With HISS+SOC, we obtain for Ba2Ag2Se3 (barium silver selenide) (space group No. 12) a computed energy gap of 2.34 eV.

With DFT-r2SCAN, we obtain for AgBi3S6 (space group P-1) (-0.8% uniaxial strain along [010]) a volume of 24.8 Å3/atom.

Calculations on ZrPd2Au intermetallic (space group No. 139) (under 20 GPa pressure) with EAM (force field) yield a minimum optical phonon frequency ω_min at the Γ point (imaginary modes negative) of 116.0 cm^-1.

Calculations on CuRh3 (space group I4/mmm) (on the lattice of IrRh3) with DFT (LDA) yield a computed energy gap of 0.00 eV.

With rVV10, we obtain for ordered ReS0.5Te1.5 (space group No. 164) a near-Fermi-level density of states (DOS, window half-width ≈ 0.4 eV) of 0.949 states/eV per atom.

Calculations on Li2ZnSi (lithium zinc silicide) (space group No. 216) with SCAN yield a formation energy per atom of -0.27 eV per atom.

Calculations on B19 TiNi (space group No. 51) with optB88-vdW yield a volume of 13.5 Å3/atom. Measurements on TiNi (P21/m) find a volume of 13.70 Å³/atom (diffraction).

Calculations on ordered Mg0.75Zn0.25Se0.25Te0.75 (space group No. 8) with DFT-PBEsol yield a static dielectric constant ε0 of 8.8.

With Tersoff (force field), we obtain for Ge5Si (space group No. 156) (+1.6% strain along the [0001] axis, no transverse cell relaxation) an energy relative to the unstrained structure of 2.908 meV/atom and a uniaxial stress (+ tensile, − compressive) of 2.601 GPa.

With evGW0@r2SCAN, we obtain for BaBO3 (space group No. 1) a computed direct gap Eg,dir of 6.622 eV.

Calculations on Cd2SiS4 (space group I-42m) with PET-OMat-S (machine-learned potential) yield a volume of 25.5 Å3/atom.

With DFT-PBEsol, we obtain for VPd intermetallic (space group No. 51) (uniaxial strain ∥ [100]: +0.75%) a volume of 13.7 Å3/atom.